First-principles data

| crystal | space group | system | method | remark | result | measured |
|---|---|---|---|---|---|---|
| tetragonal Zn2CdHgS4 | P-42m, no. 111 | - | PBEsol | - | incompressibility 68 GPa | - |
| trigonal In2Ga2SSe3 | P3m1, no. 156 | Pb_Ga defect (next to 1 In and 3 Se), biaxially strained by +1% in the ordered crystal's own (0001) plane, 1 out of 8 | LDA | doubtful: it includes the strain energy of another functional's geometry | substitutional energy 1.30 eV | - |
| NbW3Te6S2 | - | sheet | SevenNet-0 (machine-learned potential) | - | enthalpy of mixing from the two-dimensional end members W2Te3S and Nb2Te3S of the same structure type 4.357 meV/atom | - |
| orthorhombic NaH2AlCO5 | Imma, no. 74 | P_O defect (site 2 of 3), 1 in every 20 substituted | PBE | - | total spin magnetic moment of the cell 1 Bohr magnetons; maximum local spin moment 0.692 Bohr magnetons | - |
| orthorhombic BaFe2Se3 | Cmcm, no. 63 | neutral V_Ba defect, 24-atom supercell, elemental reference states | PBEsol | doubtful: it includes the strain energy of another functional's geometry | E_f 3.65 eV | - |
| ScInAl2O6 | R3 | Cd substituting for Al (site 1 of 2), 1 in 8 | r2SCAN | - | maximum local spin moment 0.094 Bohr magnetons | - |
| trigonal CuAl3 | P-3m1, no. 164 | (10-10) slab, thickness t = 4.8 Å | PBEsol | - | work function 4.29 eV | - |
| monoclinic LuZrAu4 | C2/m, no. 12 | (100) slab, thickness t = 4.4 Å | PBE | - | D(E_F) 0.834 states/eV per atom | - |
| trigonal Ba3SrNb2O9 | P-3m1, no. 164 | - | PBEsol | - | enthalpy of formation -3.00 eV per atom | - |
| rhombohedral ordered InSe0.5S0.5 | R3m, no. 160 | freestanding sheet, 3-layer | HSE06@PBE | doubtful | E_vac − E_CBM 4.82 eV | - |
| orthorhombic FeCoNi | Imm2, no. 44 | (010) slab, thickness t = 7.0 Å | LDA | - | average nearest-neighbour interatomic distance 2.394 Å; film thickness measured between the outermost atomic centers 5.163 Å; minimum distance between any two atoms 2.384 Å | - |
| monoclinic NaCr2S4 | P2/m, no. 10 | (110) slab, thickness t = 9.0 Å | PBE | - | surface energy γ 0.41 J/m^2 | - |
| trigonal TaSiC2 | P3m1, no. 156 | (11-20) slab, thickness t = 6.4 Å | r2SCAN | - | E_vac − E_CBM 3.95 eV | - |
| monoclinic ZrGeSi4N8 | Pm, no. 6 | - | GFN1-xTB (tight binding) | doubtful | direction-averaged hole mass m_h (harmonic mean) 2.268 m_0 | - |
| Pb4HfZrSn2O12 | Amm2 | - | PBEsol | - | electron effective mass 0.34 m_0 | - |
| orthorhombic BaSrRu2O6 | Amm2, no. 38 | neutral Ru_i defect, supercell size: 30 atoms | LDA | - | DOS within ~0.4 eV of E_F 0.440 states/eV per atom | - |
| WMo | Cmmm | (010) surface, 9.0 Å film | PBEsol | - | DOS within ~0.2 eV of E_F 0.798 states/eV per atom | - |
| 3C-GaP | - | (110) slab, thickness t = 3.9 Å | PBEsol | - | calculated electronic band gap 1.81 eV | bulk GaP (F-43m): band gap = 2.26 eV (300 K) |
| monoclinic MgSiO3 | C2/m, no. 12 | (100) slab, thickness t = 12.3 Å | MACE-MPA-0 (machine-learned potential) | - | surface energy γ 0.20 J/m^2 | - |
| tetragonal Ti2PtZn | P4mm, no. 99 | - | MACE-MPA-0 (machine-learned potential) | without LO-TO splitting | highest Γ-point phonon frequency 271 1/cm | - |
| monoclinic ScGaO3 | C2/m, no. 12 | - | MACE-MPA-0 (machine-learned potential) | - | V/N 12.1 Å³ per atom | - |
| TiSi2-type TiGe2 | - | (001) slab, thickness t = 10.9 Å | vdW-DF-cx | doubtful: it includes the strain energy of another functional's geometry | surface energy γ 1.87 J/m^2 | - |
| tetragonal ordered Sn0.5Si0.5 | I-4m2, no. 119 | - | RPBE | doubtful: it includes the strain energy of another functional's geometry | enthalpy of formation 0.43 eV per atom | - |
| Ga5Al3N3Sb5 | P3m1 | - | HSE06 | - | calculated electronic band gap 0.00 eV | - |
| monoclinic GaAl3Sb3As | Pm, no. 6 | - | PET-MAD-S 1.6 (machine-learned potential) | - | V/N 27.7 Å³ per atom | - |
| orthorhombic CsPbBr3 | Pnma, no. 62 | (010) slab, thickness t = 6.8 Å | PBEsol | - | surface energy γ 0.19 J/m^2 | - |
| tetragonal Ag2NiSn | P4/nmm, no. 129 | (100) slab, thickness t = 6.2 Å | PBE | - | work function 4.45 eV | - |
| cubic Mg2GeO4 | Fd-3m, no. 227 | neutral V_Ge defect, supercell size: 28 atoms | r2SCAN | doubtful: the cell, or its vacuum, may be too small for this result | maximum local spin moment 0.766 Bohr magnetons | - |
| orthorhombic Ga2AlAs2Sb | Pmn21, no. 31 | (100) slab, thickness t = 4.1 Å | SevenNet-l3i5 (machine-learned potential) | - | surface energy γ 0.46 J/m^2 | - |
| α-SnSe | - | freestanding sheet, 3-layer | HSE06@PBE | - | E_vac − E_VBM 4.64 eV | SnSe (orthorhombic (GeS-type, Pnma)): ionisation energy = 4.92 eV ((100) face, XPS secondary cut-off) |
| orthorhombic TiNiGe2 | Pmn21, no. 31 | (100) slab, thickness t = 7.7 Å | r2SCAN | - | surface energy γ 1.21 J/m^2 | - |
| monoclinic BiSb3Se3Te3 | Cm, no. 8 | - | rev-vdW-DF2 | - | V/N 30.3 Å³ per atom | - |